ordered Hf0.5Ti0.5Pd3 [No. 123], 2 + 2 superlattice | r²SCAN+SOC (remark: doubtful: it includes the strain energy of another functional's geometry) | formation energy from the elements -0.76 eV atom⁻¹
Pd2In3 [No. 164] | optB88-vdW (remark: doubtful: it includes the strain energy of another functional's geometry) | formation energy from the elements -0.40 eV atom⁻¹; vs expt.: formation enthalpy -0.5726 eV/atom (powder, 320 K, liquid-tin solution calorimetry)
NbAsP [No. 10], 1 + 1 superlattice | LAK (remark: doubtful: it includes the strain energy of another functional's geometry) | formation energy from the elements -0.56 eV atom⁻¹
Y4PdAuPb2 [Pm], 1 + 1 superlattice | OFR2 (remark: doubtful: it includes the strain energy of another functional's geometry) | formation energy from the elements -0.77 eV atom⁻¹
Ti4InPb [No. 12], 2 + 2 superlattice | DFT-LDA (remark: doubtful: it includes the strain energy of another functional's geometry) | formation energy from the elements -0.13 eV atom⁻¹
cobalt(II) selenide, sheet | r²SCAN+rVV10 | formation energy from the elements -0.04 eV atom⁻¹
MgSc2O [No. 166] | RPA@r²SCAN | formation energy from the elements -1.53 eV atom⁻¹
LaAg2Pb2 [I4/mmm] | MS-PBEl (remark: doubtful: it includes the strain energy of another functional's geometry) | formation energy from the elements -0.30 eV atom⁻¹
CuCo2Sn [No. 123] | vdW-DF2 | formation energy from the elements 0.26 eV atom⁻¹
Cd2Ti4SiC [P2/c], 2 + 2 superlattice | PET-OMAD-S (machine-learned potential) (remark: doubtful: it relaxed to a cell whose proportions differ from the given one's by over 8%) | formation energy from the elements -0.33 eV atom⁻¹
LuHBr2 [No. 194] | r²SCAN+D3(BJ) | formation energy from the elements -1.82 eV atom⁻¹
NaLaNiCuAs2 [No. 156], 1 + 1 superlattice | AM05 | formation energy from the elements -0.64 eV atom⁻¹